PBEsol predicts that the (010) surface of fergusonite YNbO4 (C2/c) (16.4 Å film) has a CBM depth below vacuum of 3.8 eV.
PBE predicts that a slab cut parallel to the (10-10) plane of cadmium(II) telluride (CdTe) (thickness ~12 Å, Se replacing the outermost Te atoms) has a CBM depth below vacuum of 4.2 eV.
r2SCAN predicts that a (11-20)-oriented surface of greenockite (cadmium monosulfide) (6.2 Å thick layer) has a CBM depth below vacuum of 3.9 eV. When CdS (P63mc) is measured, the electron affinity is 4.66 eV (photoemission ionisation energy minus band gap).
vdW-DF-cx gives a (11-20)-oriented surface of rhombohedral MgS2 (R-3m, No. 166) (3.9 Å thick layer) a CBM depth below vacuum of 3.8 eV.